Simulation summary

Calculations on AgAsCu₂Te₄ (I4̄2m, No. 121) with DFT-PBEsol yield a volume of 27.2 Å³ per atom. Calculations on SnCu<sub>2</sub>Ca (P4/mmm) with r2SCAN+SOC yield a volume of 19.0 Å³ per atom. With DFT-PBEsol, we obtain for AgHg2AlSe2S2 (Cm) (remark: without LO-TO splitting) a top optical phonon of 430 cm⁻¹. With MACE-MPA-0 (machine-learned potential), we obtain for Al<sub>2</sub>Mo<sub>3</sub>Ti<sub>3</sub> (Pmm2) an energy of formation of -0.30 eV per atom. With DFT-r2SCAN, we obtain for In3As2Sb (P3m1) a lattice constant a of 4.426 Å, a lattice constant c of 10.86 Å, a density of 5.555 g/cm³ and a mean distance to the nearest neighbour of 2.674 Å. With HSE03, we obtain for Si<sub>3</sub>CSn<sub>2</sub> (Imm2) a calculated band gap of 0.00 eV. Calculations on Ga<sub>3</sub>RuLi<sub>2</sub> (R-3m) with SOGGA yield a density of states within about 0.4 eV of the Fermi level of 0.328 states/eV per atom. With r2SCAN+D3(BJ), we obtain for Mo<sub>2</sub>WS<sub>2</sub>Se<sub>4</sub> (Cm) a hole mass (harmonic mean over directions) of 0.834 m_e. Calculations on Li<sub>2</sub>K<sub>2</sub>SSe (P4mm) with DFT-PBEsol yield a bulk modulus of 29 GPa. With DFT-r2SCAN, we obtain for V4C2SSe (P-6m2) a resistivity from phonons at 300 K (in the basal plane) of 47.58 μΩ cm, a resistivity from phonons at 300 K (along c) of 70.72 μΩ cm, an electron-phonon coupling constant λ of 0.562 and an electrons' mean free path at 300 K of 2.842 nm. With rVV10, we obtain for ZnPSe<sub>3</sub> (R-3) a volume of 23.6 Å³ per atom. With PET-OMAD-S (machine-learned potential), we obtain for Nb<sub>3</sub>Ti<sub>5</sub> (P4/mmm) a bulk modulus of 114 GPa. With DFT-PBEsol, we obtain for stannite SnAg<sub>2</sub>ZnTe<sub>4</sub> a lowest optical phonon at the zone centre (negative if imaginary) of 33.61 cm⁻¹. With r2SCAN+rVV10, we obtain for NbWS<sub>2</sub>Te<sub>2</sub> (Cm) a density of states within about 0.4 eV of the Fermi level of 0.436 states/eV per atom and a highest zone-centre vibration of the computed cell of 379.4 cm⁻¹. With PBEsol+DMFT, we obtain for Nb2Rh4ZnHg (Cmmm) a largest lasting moment of a d shell in the paramagnet of 0.071 μB, a largest instantaneous moment of a d shell of 1.716 μB and a mass enhancement of the quasiparticles of 1.117. With PET-OMat-S (machine-learned potential), we obtain for Sc2ZrTiCu8 (I4/mmm) (remark: without LO-TO splitting) a top optical phonon of 266 cm⁻¹. With rVV10, we obtain for 1T-SnSe2 (P-3m1) a volume of 27.0 Å³ per atom. Experimentally, SnSe2 (P-3m1) has a volume of 25.73 Å³/atom (diffraction). Calculations on CuAgZnPd (P4mm) with MS-PBEl yield a volume of 14.2 Å³ per atom. With DFT-PBEsol, we obtain for NiSn4 (I4/mmm) (-2.4% biaxial strain in the (001) plane) a density of states within about 0.2 eV of the Fermi level of 0.441 states/eV per atom and a mean in-plane stress, positive in tension of -4.529 GPa. With DFT (LDA), we obtain for MoP (P-6m2) (+4.5% shear strain between [0001] and [11-20]) a density of states within about 0.2 eV of the Fermi level of 0.380 states/eV per atom, a mean Fermi velocity of 6.323 10⁵ m/s, a Drude plasma energy (mean over directions) of 5.581 eV, a resistivity times mean free path, ρλ (mean over directions) of 11.07 10⁻¹⁶ Ω m², an energy relative to the unstrained cell of 16.27 meV/atom and a shear stress of 8.312 GPa. Calculations on Ga4AlAs4N (P1) with rev-vdW-DF2 (remark: doubtful: it includes the strain energy of another functional's geometry) yield an energy of formation of -0.36 eV per atom. With DFT-r2SCAN, we obtain for Ni<sub>2</sub>PtW (I-4m2) a volume of 12.9 Å³ per atom. With DFT-HSE06, we obtain for MgSeO<sub>4</sub> (Cmcm) a calculated band gap of 5.20 eV. Calculations on NbTaLi<sub>2</sub>O<sub>6</sub> (R3) with DFT-PBEsol yield a bulk modulus of 124 GPa.